First-principles data

[GGA-PBEsol] beta-lead fluoride: volume per atom = 17 Å³ per atom; vs experimental value: volume = 18.02 Å³/atom (diffraction)
[GGA-PBE] In2GaAlP2As2 [Cm]: volume per atom = 25 Å³ per atom
[GLLB-SC] PbTiO2S [P4/mmm] (remark: doubtful): electron effective mass m* = 0.74 m_e
[GW (G0W0 from PBE)] GaInN2 [P3m1], pressure: 0.5 GPa: calculated direct gap Eg,dir = 0.763 eV; vs experimental value: In0.5Ga0.5N (alloy, wurtzite, P63mc): band gap = 1.75 eV (film, 295 K, optical absorption)
[GGA-PBEsol] In2Si2O7 [C2/m], on the lattice of Y2Si2O7: electron effective mass m* = 0.32 m_e
[PET-MAD-S 1.6 (machine-learned potential)] CPb3 [P-4m2]: wavenumber of the lowest-lying optical phonon at the Brillouin zone centre (negative if imaginary) = 25.75 cm-1
[GGA-PBEsol] pyrochlore lutetium titanate: calculated band gap = 2.6 eV
[GGA-PBEsol] LiFeF3 [Cmc21], ε_biax = -1.2% in the (001) plane: magnetic moment per atom = 0.0 Bohr magnetons per atom
[MACE-MPA-0 (machine-learned potential)] T′-lanthanum cuprate: volume per atom = 15 Å³ per atom; vs experimental value: La2CuO4 (Cmce): volume = 13.58 Å³/atom (diffraction)
[GGA-PBE] InGaNAs [R3m], (0001) biaxial strain, ε∥ = +2.4%, ε⊥ = 0: nearest-neighbor distance averaged over all atoms = 2.297 angstrom, minimum first-shell coordination distance d_min of As = 2.554 angstrom, distance from As to its farthest first-shell neighbor = 2.588 angstrom
[GGA-PBE] KAu3S2 [C2/m], [001] axis strained uniaxially by +1.5% (remark: doubtful: it relaxed to a cell whose proportions differ from the given one's by over 8%): direction-averaged hole mass mh (harmonic mean) = 2.057 m_e, strain-induced change in total energy = 0.179 meV/atom, σ_uniaxial (tensile > 0) = 0.142 GPa
[DFT-LDA] InScS3, nanosheet, lattice fixed to that of BiScS3: calculated band gap = 0.9 eV
[GGA-PBEsol] ZrTi3O8 [P-4m2], -0.75% uniaxial strain along [110]: cell length a = 3.821 angstrom, c-axis length = 9.891 angstrom, mass density = 4.171 g/cc, nearest-neighbor distance averaged over all atoms = 1.961 angstrom, minimum first-shell coordination distance d_min of Zr = 2.008 angstrom, distance from Zr to its farthest first-shell neighbor = 2.196 angstrom
[GGA-PBE] Sc2SnHfO6 [R-3], pressure: 3 GPa: electron effective mass m* = 0.94 m_e
[GGA-PBEsol] ZnPbO2, nanosheet (remark: doubtful): IP = 4.0 eV
[GGA-PBE] Re3B [Cmcm], +2% uniaxial deformation along [100], cell otherwise fixed: nearest-neighbor distance averaged over all atoms = 2.250 angstrom, minimum first-shell coordination distance d_min of B = 2.235 angstrom, distance from B to its farthest first-shell neighbor = 2.265 angstrom
[r2SCAN meta-GGA] wurtzite boron phosphide [P63mc]: elastic modulus C33 = 481.3 GPa, elastic modulus C44 = 145.3 GPa, polycrystalline Poisson's ratio ν (Hill average) = 0.116, hardness (Vickers, empirical estimate) = 26.56 GPa, aggregate compressional wave velocity VP = 11.66 km/s, transverse elastic wave velocity in the polycrystal = 7.682 km/s; vs experimental value: BP (F-43m): Poisson's ratio = 0.19, Vickers hardness = 28 GPa (polycrystal, load 10 N, Vickers microhardness)
[HSE06@PBE] MgZnSe2 [P-4m2], ε_biax = -0.5% in the (100) plane: calculated band gap = 2.7 eV
[DFT-LDA] Ni (nickel): volume per atom = 10 Å³ per atom; vs experimental value: volume = 10.94 Å³/atom (293 K, diffraction)
[GGA-PBE] Ta3VSe8, nanosheet (remark: doubtful): maximum site-projected spin moment = 0.509 μ_B
[DFT-LDA] cubic antiperovskite Na3OCl: ε(0) = 15
[SCAN] Cr2OSCl2 [Pmm2], lattice fixed to that of Cr2OSBr2: maximum site-projected spin moment = 3.025 μ_B
[GGA-PBEsol] MgFeCr4O8 [Imm2], [100] axis strained uniaxially by +1.5%: magnetic moment per atom = 0.3 Bohr magnetons per atom
[CHGNet 0.3.0 (machine-learned potential)] Ti3SeS2 [Cm], -0.8% uniaxial strain along [100]: volume per atom = 16 Å³ per atom
[GGA-PBEsol] RuTiAl2 [Fm-3m], lattice fixed to that of RuNiAl2: density of states N(E) averaged over approximately EF ± 0.2 eV = 0.924 states/eV per atom, ⟨vF⟩ = 2.708 10⁵ m/s, spin polarization near the Fermi level = 54.83 %, elastic modulus C11 = 256.6 GPa, elastic modulus C12 = 298.1 GPa, elastic modulus C44 = 154.9 GPa
[DFT-LDA] InAlAsSb [R3m]: heat of formation = -0.2 eV/atom
[HSE06 hybrid DFT] PbHg2S2Se [P3m1]: calculated direct gap Eg,dir = 0.716 eV
[SCAN] MoCo4Ni3 [P-4m2]: calculated band gap = 0.0 eV
[r2SCAN+D3(BJ)] sulvanite-type copper tantalum selenide [P-43m], [111] axis strained uniaxially by +1.6%: calculated band gap = 1.7 eV; vs experimental value: unstrained Cu3TaSe4 (P-43m): band gap = 2.43 eV (powder, optical absorption)
[PW91] CoSbS (cobalt antimony sulfide) [P213] (remark: without LO-TO splitting): maximum zone-center phonon frequency (no LO-TO splitting) = 337 cm-1
[revPBE] AgCu5Sn2 [Pm], [001] axis strained uniaxially by +1.6%: density of states N(E) averaged over approximately EF ± 0.2 eV = 0.253 states/eV per atom
[DFT-LDA] ZrGeO4 [I-4m2]: elastic modulus C33 = 274.1 GPa, elastic modulus C44 = 37.86 GPa, polycrystalline Poisson's ratio ν (Hill average) = 0.367, aggregate compressional wave velocity VP = 7.188 km/s, transverse elastic wave velocity in the polycrystal = 3.293 km/s, Debye temperature derived from elastic moduli = 480.1 K